## In2AlPSb2 (Cm)
DFT (PBEsol) results
calculated minimum direct band gap: 0.288 eV

## YScAlN3 (P3m1), (11-20) facet, 4.8 Å film
DFT (PBE) results
ionization potential (IP): 3.1 eV

## SnZnS2, sheet
DFT (PBE) results
remark: doubtful
E_vac − E_CBM: 4.3 eV

## CdSnI3Br (Cm)
DFT-LDA results
conduction-band effective mass: 0.38 m_0

## TaSi2C3 (P3m1), neutral antisite Ta on the Si sublattice (Ta_{Si}) (site 4 of 4), 48-atom cell, from the pure elements
PET-MAD-S 1.6 (machine-learned potential) results
defect formation enthalpy ΔHf: 0.6 eV

## tetragonal Fe2B, (101) facet, 6.4 Å film
DFT (PBEsol) results
mean nearest-neighbor separation: 2.049 Å
film thickness t from the outermost nuclear positions: 5.221 Å
shortest interatomic distance: 1.964 Å

## ordered PtGe0.5Si0.5 (Pmn21), (100) facet, 5.4 Å film
DFT (PBEsol) results
mean nearest-neighbor separation: 2.406 Å
film thickness t from the outermost nuclear positions: 3.785 Å
shortest interatomic distance: 2.365 Å

## Ge2Si3C3Sn2 (R3m), In dopant on a Ge site (In_{Ge}) (site 2 of 2), 25% In
DFT (PBE) results
density of electronic states g(E) within roughly 0.4 eV on either side of the Fermi level: 0.108 states/eV per atom

## MoCu2Rh (P-6m2), Mn dopant on a Mo site (Mn_{Mo}), 25% Mn
DFT-LDA results
cell length a: 2.592 Å
lattice parameter c: 8.593 Å
mean distance between the dopant and its 12 nearest neighbours: 2.601 Å
change in average atomic volume: -2.683 %

## HfTa2NbC4 (I4/mmm)
DFT (PBEsol) results
cell length a: 4.480 Å
lattice parameter c: 8.956 Å

## β-Si3N4 (P63/m), (0001) facet, 4.4 Å film
HSE06@PBE results
calculated minimum direct band gap: 2.827 eV
experiment: bulk Si3N4 (Fd-3m): band gap = 4.85 eV (powder, soft X-ray emission and absorption)

## YScAs2 (P4/mmm), (110) surface, 5.6 Å film
DFT (PBEsol) results
work function φ: 4.0 eV